Computed values

ZrSi3O8 [Cmmm] was studied in B3LYP, where its theoretical electronic band gap equals 5.12 eV. Al2GaTiSb4 [P-4m2] was studied in PBE (remark: without LO-TO splitting), where its ω_max(Γ) equals 309 1/cm. ordered GaTe0.5Se0.5 [P63mc] was studied in HSE06@PBE, where its theoretical electronic band gap equals 1.07 eV. As measured, GaTe0.5Se0.5 (alloy, monoclinic, C2/m) has a band gap of 1.8 eV (nanostructure, photoluminescence). Within PBE, a sheet of Hf3TaS6Se2 is found to have an electronic density of states near the Fermi level (within about 0.2 eV) of 0.305 states/eV per atom.